First-principles data

HgMn2O4 in I4_1/a, No. 88; r2SCAN+U; crystal density: 7.23 g/cm^3
Ti4MoGeB2 in I4/mcm, No. 140; DFT (r2SCAN); shear elastic modulus: 108 GPa; Young's modulus: 268 GPa
bismuth vanadium tetraoxide in Ama2, No. 40; DFT (PBE); volume: 15.9 A^3/atom [experimental value: BiVO4 (Pbcn): volume = 13.51 Å³/atom (diffraction)]
Mn2FeReO6 in P1; r2SCAN+U; largest atom-resolved magnetic moment: 4.07 μ_B; magnetization: 0.00 T; energy change from FM to the most stable non-FM ordering: -34 meV per magnetic atom [experimental value: Mn2FeReO6 (P21/c): ordered moment = 4.86 μB (for Fe, 1.5 K, neutron powder diffraction), saturation moment per atom = 0.5 μB (magnetisation)]
La2CoNiI in P-6m2, No. 187; DFT (r2SCAN); computed electronic band gap: 0.00 eV
NaTa2S4 in P-3m1, No. 164; r2SCAN+rVV10; formation energy per atom: -1.32 eV/atom
FeOsO4 in C2/m; r2SCAN+U; largest atom-resolved magnetic moment: 3.87 μ_B; magnetization: 0.00 T; magnitude of the spin polarisation of the Fermi-level density of states: 0.0 %; energy change from FM to the most stable non-FM ordering: -11 meV per magnetic atom
CoNiH2 in P4/mmm, No. 123; DFT (r2SCAN); crystal density: 7.78 g/cm^3; E_compound − E_competing phases: 85 meV atom⁻¹; cohesive energy (E_coh): 3.44 eV/atom; total DOS at the Fermi energy: 0.49 per eV per atom
BaYb3O4 in I4/mmm; DFT (r2SCAN); volume: 15.6 A^3/atom
CsKAu3As2 in P-3m1, No. 164; r2SCAN+rVV10; shear elastic modulus: 6.2 GPa; Young's modulus: 17 GPa
KNaTe in Pnma, No. 62; r2SCAN+rVV10; crystal density: 3.16 g/cm^3; E_compound − E_competing phases: -53 meV atom⁻¹; cohesive energy (E_coh): 2.73 eV/atom
Na2MnTe2 in Ibam, No. 72; DFT (r2SCAN); volume: 29.4 A^3/atom
Re11Pd2Al7 in P4/mmm, No. 123; DFT (PBE); volume: 14.4 A^3/atom
Hf5Ge3B in P6_3/mcm, No. 193; r2SCAN+rVV10; volume: 17.1 A^3/atom
lithium cyanide in P6_3mc, No. 186; hybrid DFT (HSE06); computed direct band gap: 6.62 eV
ilmenite-type NiMnO3 in R-3; r2SCAN+U; largest atom-resolved magnetic moment: 2.57 μ_B; magnetization: 0.25 T; energy change from FM to the most stable non-FM ordering: -62.1 meV per magnetic atom [experimental value: ordered moment = 2.2 μB (for Mn, neutron diffraction), saturation magnetisation = 0.126 T (ilmenite, 298 K)]
MnPdO3 in R-3, No. 148; r2SCAN+U; largest atom-resolved magnetic moment: 2.54 μ_B; magnetization: 0.22 T
Cs2PtBrCl4 in P4/mmm, No. 123; HSEsol; crystal density: 4.14 g/cm^3
Ni2Fe3F12 in P2; r2SCAN+U; volume: 11.7 A^3/atom
BNI in Aem2, No. 39; rev-vdW-DF2; volume: 20.1 A^3/atom
ZrAuZn in P63/mmc; DFT (r2SCAN); volume: 17.5 A^3/atom
Na2PtC2 in P-3m1, No. 164; DFT (PBE); magnetic moment per atom: 0.00 μB per atom
Nb2FeCo3 in R-3m; DFT-LDA; magnetic moment per atom: 0.26 μB per atom
CoAl2CrO6 in R3, No. 146; DFT (PBE); formation energy per atom: -2.18 eV/atom
aluminium arsenite in Pnma, No. 62; hybrid DFT (HSE06); computed electronic band gap: 4.85 eV
calcium disilicide in P6_3/mmc, No. 194; DFT (r2SCAN); formation energy per atom: -0.35 eV/atom [experimental value: CaSi2 (6-layer polytype, R-3m): formation enthalpy = -113.4 kJ/mol, or -0.3918 eV/atom (powder, 298 K, Knudsen effusion mass spectrometry and microbalance)]
Tl2PbZrS4 in C2/c, No. 15; DFT (PBE); volume: 26.4 A^3/atom [experimental value: volume = 25.31 Å³/atom (296 K, diffraction)]
ScInO3 in R-3, No. 148; DFT (r2SCAN); formation energy per atom: -2.82 eV/atom
BaNiF4 in R3m; DFT (r2SCAN); crystal density: 5.25 g/cm^3; E_compound − E_competing phases: 35 meV atom⁻¹; cohesive energy (E_coh): 4.91 eV/atom
Th2MnAs2O2 in P-4m2; DFT (r2SCAN); computed direct band gap: 0.76 eV
LiNbCl3 in R3c, No. 161; DFT (r2SCAN); volume: 20.9 A^3/atom
anhydrous beryllium sulfate in I-43d, No. 220; DFT (r2SCAN); magnetic moment per atom: 0.00 μB per atom